DFT-PBEsol run on TaZrCGe in #187, in the unit cell of HfZrCGe finished: room-temperature resistivity = 51 μΩ·cm
SevenNet-0 (machine-learned potential) run on AgAuO2 in #63 finished: heat of formation = -0.1 eV per atom
RPA@r2SCAN run on AuAg in #166 finished: heat of formation = 0.0 eV per atom [experiment: Ag0.5Au0.5 (alloy, Fm-3m): formation enthalpy = -0.95 kcal/mol (solid solution)]
PET-OMat-S (machine-learned potential) run on Sr2Mg3Ga in #166 finished: highest Gamma-point phonon wavenumber of the calculated cell = 280.4 cm-1
DFT-PBEsol run on WC-type tungsten mononitride, -1% biaxial strain parallel to (10-10) finished: average volume per atom = 10 Å³ per atom [experiment: unstrained WN (P-6m2): volume = 10.23 Å³/atom (diffraction)]
DFT (LDA) run on CsCuCl2 in #129 finished: calculated bandgap energy = 1.6 eV
DFT-r2SCAN run on ScAgIn in #38 finished: electronic density of states near the Fermi level (within about 0.4 eV) = 0.667 states/eV per atom, highest Gamma-point phonon wavenumber of the calculated cell = 220.6 cm-1
DFT-PBEsol run on VGeSb in I4mm finished: lowest optical phonon frequency at Γ (imaginary shown as negative) = 146.5 cm-1
WC run on Mn2CoSn in #216, +2% (111) biaxial strain, out-of-plane dimension fixed (remark: doubtful: the run may have ended in a false, metastable or unconverged electronic or spin state) finished: spin polarization ratio near the Fermi energy = -58.10 %, maximum site-projected spin moment = 3.337 μ_B
DFT-PBEsol run on Hf2N2S in #71 finished: heat of formation = -1.8 eV per atom
rigid-ion Morse (force field) run on ordered Mg0.6Zn0.4O in #166 finished: Hill shear modulus = 105.4 GPa, VRH Young's modulus = 263.8 GPa, elastic modulus C11 = 320.4 GPa, elastic modulus C12 = 107.7 GPa, elastic modulus C13 = 101.9 GPa, elastic modulus C33 = 326.5 GPa
PET-MAD-S 1.6 (machine-learned potential) run on PdCd in #221, in the unit cell of PdIn (remark: without LO-TO splitting) finished: top zone-centre optical mode = 148 cm-1